{"compound": "monoclinic MnZn2Bi2O8 (manganese zinc bismuth oxide)", "space_group": "P21/c", "method": "PBE+U", "net magnetization [μB/atom]": 0.21}
{"compound": "cubic AgPO3", "space_group": "Fd-3m", "method": "r²SCAN+D3(BJ)", "cell volume per atom [Å3/atom]": 9.6, "experimental value": "AgPO3 (P21/c): volume 13.24 Å³/atom (293 K, diffraction)"}
{"compound": "Rh3Ge2Se2", "space_group": "R-3m", "method": "SevenNet-l3i5 (machine-learned potential)", "bulk modulus B_0 [GPa]": 76}
{"compound": "tetragonal Nb-Ru-Cu compound Nb2RuCu", "space_group": "P4mm", "method": "PET-OMat-S (machine-learned potential)", "lowest zone-centre optic mode frequency (negative when imaginary) [cm^-1]": 134.5}
{"compound": "SrNb2C2", "space_group": "P2/m", "system": "-2% biaxial strain in the (010) plane", "method": "SevenNet-l3i5 (machine-learned potential)", "cell volume per atom [Å3/atom]": 17.5}
{"compound": "trigonal YAl3In2N6 (yttrium aluminum indium nitride)", "space_group": "P3m1", "method": "PBEsol", "cell volume per atom [Å3/atom]": 10.7}
{"compound": "tetragonal Al3GaTe4 (aluminum gallium telluride)", "space_group": "I422", "method": "LDA", "cell volume per atom [Å3/atom]": 26.5}
{"compound": "cubic Cs3Sb", "system": "+0.8% biaxial strain in the (110) plane", "method": "PBE", "remark": "without LO-TO splitting", "top zone-centre optical mode [cm^-1]": 65}
{"compound": "rhombohedral Mg-Au-Cu compound Mg2AuCu3", "space_group": "R-3m", "method": "SevenNet-l3i5 (machine-learned potential)", "formation energy [eV per atom]": -0.23}
{"compound": "rhombohedral PbNbVO6 (lead niobium vanadium oxide)", "space_group": "R3", "method": "PBE+U", "largest single-site spin moment (m_max) [μB]": 0.000}
{"compound": "trigonal In3GaAs4 (indium gallium arsenide)", "space_group": "P3m1", "method": "PBEsol", "formation energy [eV per atom]": -0.20}
{"compound": "trigonal MgCd2O3 (magnesium cadmium oxide)", "space_group": "P3m1", "method": "CHGNet 0.3.0 (machine-learned potential)", "G_Hill [GPa]": 13.74, "VRH-averaged elastic modulus E [GPa]": 39.16, "C11 [GPa]": 111.1, "C12 [GPa]": 72.73, "C13 [GPa]": 71.59, "C33 [GPa]": 139.6}
{"compound": "CoCl2 (cobalt chloride)", "system": "isolated sheet", "method": "PBEsol", "largest single-site spin moment (m_max) [μB]": 2.524}
{"compound": "tetragonal In2NP", "space_group": "P4/mmm", "method": "PBEsol", "D(E) averaged from about 0.2 eV below to about 0.2 eV above E_F [states/eV per atom]": 0.400, "mean magnitude of the group velocity on the Fermi surface [10⁵ m/s]": 5.119}
{"compound": "trigonal TiSnS3Se", "space_group": "P3m1", "system": "-4.5% biaxial strain in the (0001) plane", "method": "PBE+D3(BJ)", "E(ε) − E(0) [meV per atom]": 48.40, "half-trace of the in-plane stress tensor (compression negative) [GPa]": -8.543}
{"compound": "orthorhombic InAlAsBi", "space_group": "Pmm2", "system": "-3% biaxial strain in the (100) plane, other dimensions held", "method": "PBEsol", "average distance from each atom to its closest neighbor [Å]": 2.559, "minimum distance from As to its nearest neighbors [Å]": 2.488, "longest As bond length in the first coordination shell [Å]": 2.611}